Calculated properties

| compound | space group | system | method | atomic volume [Å^3/atom] | measured |
|---|---|---|---|---|---|
| Zn2Mg2CdSTe4 | Cm | - | MACE-MPA-0 (machine-learned potential) | 30.8 | - |
| In3HfN4 | Pm-3m | (110) in-plane biaxial strain of +0.8% | HSE | 12.7 | - |
| Mo4GeSi7 | Pmm2 | - | DFT-LDA | 13.3 | - |
| LaN | P63/mmc | - | AM05 | 21.1 | LaN (Fm-3m): volume 18.50 Å³/atom (diffraction) |